DFT results

cristobalite-type BO$_4$P (space group I$\bar{4}$) | PBE | single-crystal elastic constant C33: 160.9 GPa | single-crystal elastic constant C44: 63.97 GPa | ν (Hill average): 0.112 | aggregate compressional wave velocity V$_P$: 7.240 km s⁻¹ | aggregate shear-wave velocity V$_S$: 4.786 km s⁻¹ | θ$_D$ from the mean sound velocity: 700.7 K
Ge$_3$S$_4$Sn (space group C2/m), -3% (001) biaxial strain, out-of-plane dimension fixed | PET-OMat-S (machine-learned potential) | E$_{strain}$: 17.91 meV/atom | average of the two in-plane principal stresses (tension taken as positive): -4.886 GPa
orthorhombic tridymite (SiO2) (space group C2221), +1% biaxial strain in the (001) plane | non-SCC DFTB (tight binding) | average volume per atom: 14.2 Å3/atom; vs lab value: unstrained SiO2 (C2221): volume = 15.08 Å³/atom (diffraction)
HgO$_4$Pb$_3$ (space group P4/mmm) | r²SCAN+rVV10 (remark: without LO-TO splitting) | ω$_{max}$(Γ): 390 cm^-1
simple cubic Bi | PBE+D3(BJ) (remark: doubtful: it includes the strain energy of another functional's geometry) | energy difference ΔE with respect to the C2/m phase: 14.50 meV/atom
B1 AsGa | PBE | formation enthalpy: -0.04 eV per atom; vs lab value: AsGa (F-43m): formation enthalpy = -17.7 kcal/mol (298 K)
Y2BiAlO6 (space group Fm-3m) | PBEsol (remark: doubtful: it includes the strain energy of another functional's geometry) | formation enthalpy: -2.26 eV per atom
GeSiSn (space group Imm2), uniaxial ε_[100] = +3%, ε$_⊥$ = 0 | r2SCAN | mean nearest-neighbor separation: 2.528 angstrom | d$_{min}$(Ge–first shell): 2.477 angstrom | longest center-to-vertex distance in the Ge coordination polyhedron: 2.625 angstrom